Cu2HgSiS4 (Pc), +4.5% shear strain between [001] and [010] by CHGNet 0.3.0 (machine-learned potential) → frequency of the lowest Γ-point optical mode (negative values denote imaginary frequencies) 25.69 cm-1
orthorhombic antimony trisulfide, +4.5% biaxial strain in the (001) plane by r2SCAN+D4 → volume per atom 26.3 Å³ per atom; vs observed: unstrained Sb2S3 (Pnma): volume = 24.37 Å³/atom (diffraction)
trigonal Ge8SiSn3 (P3m1, no. 156) by GFN1-xTB (tight binding) → Hill shear modulus 24.82 GPa, modulus of elasticity (Hill average) 66.17 GPa, elastic constant C11 98.79 GPa, elastic constant C12 51.25 GPa, elastic constant C13 42.32 GPa, elastic constant C33 125.9 GPa
ScNaS2 (R-3m) by PET-MAD-S 1.6+D3(BJ) (machine-learned potential) → volume per atom 19.7 Å³ per atom
monoclinic DyLuO4 (Cm, no. 8) by SevenNet-0 (machine-learned potential) (remark: doubtful: it relaxed to a cell whose proportions differ from the given one's by over 8%) → enthalpy of formation -2.99 eV per atom
scheelite-type strontium molybdate (I4_1/a, no. 88), +1.5% biaxial strain in the (100) plane by HSE06 hybrid DFT → calculated minimum direct band gap 5.205 eV
trigonal NSc6Sn2 (P-3m1, no. 164) by BLYP → volume per atom 21.0 Å³ per atom
B1 barium telluride, at 2 GPa by GW (G0W0 from PBE) → calculated minimum direct band gap 2.677 eV